hexagonal B4 Ir6 La1 Lu1 (P6/mmm, #191), -3% axial strain in the [0001] direction / PET-OMat-S (machine-learned potential) / cell volume per atom 13.6 Å³/atom
rhombohedral Al2 C1 Te1 (R3m, #160), -1% axial strain in the [1-100] direction / PBE (remark: doubtful: the gap is so narrow that the bands may be crossed or inverted) / calculated min. direct gap 0.643 eV
monoclinic Ge4 S1 Se3 (Pm, #6) / HSE06 / calculated min. direct gap 1.584 eV
rhombohedral Bi, (0001) biaxial strain, ε_∥ = +1.5%, ε_⊥ = 0 / PBEsol (remark: without LO-TO splitting) / highest Γ-point phonon frequency 96 cm⁻¹ [lab value: unstrained Bi (rhombohedral, R-3m): highest zone-centre phonon 90 cm⁻¹ (single crystal, 300 K, Raman scattering)]
tetragonal Ca1 O8 Pb1 W2 (I-4, #82), at 15 gigapascals / r2SCAN / cell volume per atom 12.2 Å³/atom
trigonal Ga1 In1 P1 Sb1 (P3m1, #156), +1.2% biaxial strain parallel to (0001) / PBE (remark: without LO-TO splitting) / highest Γ-point phonon frequency 309 cm⁻¹
Zn4Te3S (P-43m), -1.6% biaxial strain in the (001) plane / PET-OMAD-S (machine-learned potential) / cell volume per atom 25.3 Å³/atom
8H-ZnS (P63mc), at 8 GPa / LDA / calculated VBM–CBM gap 2.85 eV [lab value: ZnS (8H, P63mc) at ambient pressure: band gap 3.83 eV]
wurtzite AlAs (P63mc) / r2SCAN / isotropic shear modulus μ (Hill approximation) 43.62 GPa / Young's modulus E in the Hill approximation 109.9 GPa / energy relative to the Pa-3 phase -173.1 meV atom⁻¹ / Voigt-Reuss-Hill Poisson ratio ν_VRH 0.260 / calculated Vickers hardness (empirical relation) 6.587 GPa [lab value: AlAs (F-43m): shear modulus 44 GPa, Young's modulus 116 GPa, Knoop hardness 5 GPa; AlAs (zincblende, F-43m): Poisson's ratio 0.3]
monoclinic B3 O10 Sb1 Zn4 (Cm, #8), +1% axial strain in the [100] direction / LDA / calculated VBM–CBM gap 2.24 eV
SrCaO2 (P-6m2), +2% uniaxial strain along [1-100] / PBE0@PBE / calculated VBM–CBM gap 5.62 eV
tetragonal Co1 Fe5 Rh4 (P4/m, #83) / AM05 / density of states N(E) averaged over approximately E_F ± 0.2 eV 0.952 states/eV per atom / spin polarisation near the Fermi level -75.12 % / highest spin magnetic moment among all atomic sites 3.152 μ_B
antifluorite Mg2C, -3.6% axial strain in the [001] direction / PET-MAD-S 1.6+D3(BJ) (machine-learned potential) / cell volume per atom 12.7 Å³/atom
HfZr2VSe8 (R3m), at 4 GPa / PBEsol / unit cell dimension a 4.838 angstrom / lattice parameter c 34.81 angstrom / ρ_calc 7.368 g/cc / average distance from each atom to its closest neighbor 2.606 angstrom / mean distance d_avg of the 8 nearest atoms from the V site 2.725 angstrom
hexagonal N3 Ta1 W2 (P-6m2, #187) / PBEsol / cell volume per atom 10.3 Å³/atom
chalcopyrite AgAlSe2 (I-42d, #122), at 6 gigapascals / PBE / calculated VBM–CBM gap 1.39 eV [lab value: AgAlSe2 (chalcopyrite, I-42d) at ambient pressure: band gap 2.55 eV]
orthorhombic Ba2 O6 Ti1 Zr1 (Pmm2, #25), in the Pb2ZrTiO6 lattice / PBE / average distance from each atom to its closest neighbor 2.108 angstrom
W4MoN5 (P-6m2), +2% biaxial strain in the (0001) plane / LAK / calculated VBM–CBM gap 0.00 eV
Y2ScInN4 (C2/m), -1% biaxial strain in the (100) plane / LDA / strain energy per atom 3.364 meV atom⁻¹ / average of the two in-plane principal stresses (tension taken as positive) -4.283 GPa
SrHF (F-43m), -1.5% biaxial strain in the (001) plane / HSE06@PBE / calculated VBM–CBM gap 5.81 eV
cubic O4 Si1 Ti1 (F-43m, #216) / LDA / ΔE_f -3.07 eV/atom
LaIr3Ge2 (P6/mmm), +3% uniaxial strain along [1-100] / PBEsol (remark: without LO-TO splitting) / highest Γ-point phonon frequency 271 cm⁻¹
orthorhombic Na2 Nb1 O6 Ta1 (Pmm2, #25) / PBE (remark: doubtful) / hole effective mass m_h* harmonically averaged over directions 1.642 mₑ
Sc2GaAlN4 (R3m), at 6 GPa / PBE / lowest zone-center optical phonon frequency (negative if imaginary) 117.6 cm⁻¹ / ⟨ε_∞⟩ 9.023 / orientationally averaged refractive index in the long-wavelength limit 3.004
monoclinic Al5 As3 P2 (Cm, #8) / PBEsol / ρ_calc 3.197 g/cc / average distance from each atom to its closest neighbor 2.405 angstrom / unit cell dimension a 13.12 angstrom / b 3.958 angstrom / lattice parameter c 9.692 angstrom / ∠(a, c) of the conventional cell 119.5 deg
hexagonal C5 Nb4 Ta1 (P-6m2, #187) / PBE / density of states N(E) averaged over approximately E_F ± 0.2 eV 0.818 states/eV per atom
K2NaCl3 (I4/mmm) / PET-MAD-S 1.6 (machine-learned potential) / cell volume per atom 28.3 Å³/atom
tetragonal F5 W2 (P4/mmm, #123) / PBEsol / cell volume per atom 17.6 Å³/atom
HfTaSe4, sheet / r2SCAN / workfunction 4.88 eV
trigonal N2 Nb1 Ta1 (P-3m1, #164), +0.75% [1-100]/[0001] shear strain / PBE / density of states N(E) averaged over approximately E_F ± 0.2 eV 0.203 states/eV per atom
GeS2 (Pa-3) / PBE+D3(BJ) / calculated VBM–CBM gap 0.00 eV [lab value: GeS2 (phase not stated): band gap 3.4 eV]
hexagonal N1 Nb1 (P63mc, #186) / r2SCAN / electronic density of states at the Fermi level N(E_F) 0.274 states/eV per atom / average electron speed at the Fermi level 3.196 10⁵ m/s